Simulation summary

crystal  space group  experimental value  functional  result
Sc3BiLi4S8  R-3m  -  DFT (r2SCAN)  mean electron mass 0.85 electron masses
ReOF4  C2/c  -  hybrid DFT (HSE06)  computed band gap 3.1 eV
Sc6AsSe2S3  C2/m  -  DFT (r2SCAN)  states at the Fermi level 0.44 per eV per atom
TiBe2  Fd-3m  -  DFT (r2SCAN)  plasma frequency 3.59 eV; rms Fermi velocity 3.94 ×10⁵ m/s; resistivity times mean free path 15.9 ×10⁻¹⁶ Ω m²; spin polarisation of current 10 %
Ti2N2S  P6_3/mmc  -  DFT (r2SCAN)  states at the Fermi level 0.023 per eV per atom
cubic double perovskite ReCrSr2O6  -  -  r²SCAN+U  permittivity at 633 nm (ε1) 5.1; permittivity at 633 nm (ε2) 0.07
InPbNaCl6  P-31c  -  r²SCAN+rVV10  electron density of states mass 1.8 m_e; effective density of conduction states at 300 K 6e+19 per cm³; distance to the next conduction band 0.38 eV; hole mass 1.5 m_e; hole density of states mass 2.2 m_e; effective density of valence states at 300 K 8.3e+19 per cm³
Mo3As7  Im-3m  -  DFT (r2SCAN)  reflectance (450 nm) 56 %; reflectance (550 nm) 53 %; reflectance (633 nm) 48 %; reflectance (650 nm) 47 %
Yb2Se3  Fddd  volume 27.07 Å³/atom (298 K, diffraction)  r²SCAN+rVV10  volume 27 Å³ per atom
Ga2Ir4CrSc  P4/mmm  -  DFT (r2SCAN)  net moment 0.0 μB per atom
K2B4O9H4  Pbcn  -  DFT (r2SCAN)  energy above hull 0.0 meV/atom; cohesive energy 5.33 eV/atom; density 2.19 g/cm³
Hf3C2N  Immm  -  DFT (r2SCAN)  states at the Fermi level per eV per atom of its element (Hf 5d) 0.23; states at the Fermi level per eV per atom of its element (C 2p) 0.11; states at the Fermi level per eV per atom of its element (N 2p) 0.087
TiRuIrGa  F-43m  -  hybrid DFT (HSE06)  computed least direct gap 0.58 eV; computed band gap with spin-orbit coupling 0.53 eV; computed least direct gap with spin-orbit coupling 0.58 eV
Co2TaTi  P4/mmm  -  DFT (r2SCAN)  electrons per atom (filled shells, Ti 3d) 2.9; band centre from the Fermi level (filled shells, Ti 3d) -2.23 eV; electrons per atom (filled shells, Ta 5d) 4.2; band centre from the Fermi level (filled shells, Ta 5d) -2.69 eV; electrons per atom (filled shells, Co 3d) 7.7; band centre from the Fermi level (filled shells, Co 3d) -2.70 eV
YAgOS  R-3m  -  hybrid DFT (HSE06)  computed least direct gap 2.08 eV; computed band gap with spin-orbit coupling 2.05 eV
Al7CuLa2  P4mm  -  DFT (r2SCAN)  mean Bader basin volume (La) 23.3 Å³; mean Bader basin volume (Cu) 25.1 Å³; mean Bader basin volume (Al) 18.8 Å³
SnPb4S5  I4/mmm  -  r²SCAN + spin-orbit coupling  valence spin splitting 0.00 meV; valence spin splitting coefficient α 0.00 eV Å; conduction spin splitting 0.00 meV; conduction spin splitting coefficient α 0.00 eV Å
Rb3CaCu2F9  P-3m1  -  hybrid DFT (HSE06)  sizes of the largest moments within atomic spheres (Cu) 0.86 μB
Y4SiCBi  Cmcm  -  DFT (r2SCAN)  interband ε2 (0.5 eV) 28; interband ε2 (0.75 eV) 21; interband ε2 (1 eV) 13; interband ε2 (1.25 eV) 11; interband ε2 (1.5 eV) 9.8; interband ε2 (2 eV) 12
RuW4V5  P4/mmm  -  DFT (r2SCAN)  volume 14 Å³ per atom
IrRuCoNb  Pmmm  -  DFT (r2SCAN)  elastic constant (C44) 200 GPa; elastic constant (C55) 180 GPa; elastic constant (C66) 173 GPa
Al2ZnTe4  Fd-3m  -  r²SCAN+rVV10  band centre from the valence band top (filled shells, Te 5p) -2.45 eV
CoK6F8  R-3m  -  r²SCAN+U shifted to the HSE06 gap  onset of direct absorption at 10 per μm 7.36 eV; direct absorption at 589 nm 0.00 per μm; efficiency of an ideal solar cell 0.5 μm thick by direct absorption 0.0 %
SnLa2Se  I4_1/amd  -  r²SCAN+rVV10  colour CIELAB (L*) 66; colour CIELAB (a*) -2; colour CIELAB (b*) 2; colour CIELAB (C*) 3
RuMn2  Fd-3m  -  DFT (r2SCAN)  mean Bader charge (Mn) 0.25 e; mean Bader charge (Ru) -0.50 e
Cu2MgV2O8  C2/m  -  r²SCAN+U  energy above hull 21 meV/atom; density 4.35 g/cm³
AgBi  P63/mmc  -  r²SCAN+rVV10  interband ε2 (0.5 eV) 67; interband ε2 (0.75 eV) 43; interband ε2 (1 eV) 30; interband ε2 (1.25 eV) 18; interband ε2 (1.5 eV) 13; interband ε2 (2 eV) 9.1
In4ScSr3  P4/mmm  -  DFT (r2SCAN)  reflectance (450 nm) 55 %; reflectance (550 nm) 58 %; reflectance (633 nm) 59 %; reflectance (650 nm) 59 %
Sn4Cu  P4/mmm  -  DFT (r2SCAN)  colour CIELAB (L*) 95; colour CIELAB (a*) -1; colour CIELAB (b*) 1; colour CIELAB (C*) 1
LaEuPt2Ge4  Amm2  -  DFT (r2SCAN)  net moment 0.0 μB per atom
Ru2SmGe2  I4/mmm  -  DFT (r2SCAN)  mean Bader charge (Sm) 1.66 e; mean Bader charge (Ru) -0.63 e; mean Bader charge (Ge) -0.20 e
PdAg4Sn  C2/m  -  DFT (r2SCAN)  colour CIELAB (L*) 82; colour CIELAB (a*) 7; colour CIELAB (b*) 4; colour CIELAB (C*) 8